Pb2SnZnSe4 in Pm, lattice parameters set to Pb2SnZnS4 values
functional: PBEsol
remark: doubtful
orientationally averaged electronic relative permittivity ε_r,∞: 12.82
orientationally averaged refractive index in the long-wavelength limit: 3.581

Al2PSbO8 in Cmmm
functional: LDA
orientationally averaged electronic relative permittivity ε_r,∞: 3.756
orientationally averaged refractive index in the long-wavelength limit: 1.938

ordered CdSe0.5S0.5 in Cmmm
functional: r2SCAN+D4
orientationally averaged electronic relative permittivity ε_r,∞: 5.606
orientationally averaged refractive index in the long-wavelength limit: 2.368
experiment: CdSe0.5S0.5 (alloy, P63mc): refractive index 2.35 (film, transmission)

rhombohedral lanthanum gallate in R-3c
functional: LDA
orientationally averaged electronic relative permittivity ε_r,∞: 5.053
orientationally averaged refractive index in the long-wavelength limit: 2.248
signed birefringence (n_ε − n_ω): -0.057

CaS3 (calcium trisulfide) in Aea2
functional: SOGGA
remark: doubtful
orientationally averaged electronic relative permittivity ε_r,∞: 6.964
orientationally averaged refractive index in the long-wavelength limit: 2.639

CuGaC4P4 in P-43m
functional: r²SCAN
orientationally averaged electronic relative permittivity ε_r,∞: 3.452
orientationally averaged refractive index in the long-wavelength limit: 1.858
signed birefringence (n_ε − n_ω): 0.000

Ta2O5 (tantalum pentoxide) in Cmmm, (010) plane strained biaxially by +0.8%
functional: LDA
orientationally averaged electronic relative permittivity ε_r,∞: 5.616
orientationally averaged refractive index in the long-wavelength limit: 2.370
experiment: unstrained Ta2O5 (phase not stated): electronic permittivity 4.84 (from refractive index squared), refractive index 2.28 (at 400 nm)

MgCdZnSe3 in R3m
functional: PBEsol
remark: doubtful
orientationally averaged electronic relative permittivity ε_r,∞: 6.505
orientationally averaged refractive index in the long-wavelength limit: 2.551

FrAgCu2Te2 in C2/m
functional: r2SCAN+D3(BJ)-ATM
orientationally averaged electronic relative permittivity ε_r,∞: 5.447
orientationally averaged refractive index in the long-wavelength limit: 2.334

Au5BiF8 in C2/m
functional: r²SCAN
remark: doubtful
orientationally averaged electronic relative permittivity ε_r,∞: 6.691
orientationally averaged refractive index in the long-wavelength limit: 2.587

CaMg2Ga2N4 in Cm
functional: AK13
orientationally averaged electronic relative permittivity ε_r,∞: 5.099
orientationally averaged refractive index in the long-wavelength limit: 2.258

CaGaTaO5 in C2/c
functional: r²SCAN
orientationally averaged electronic relative permittivity ε_r,∞: 3.888
orientationally averaged refractive index in the long-wavelength limit: 1.972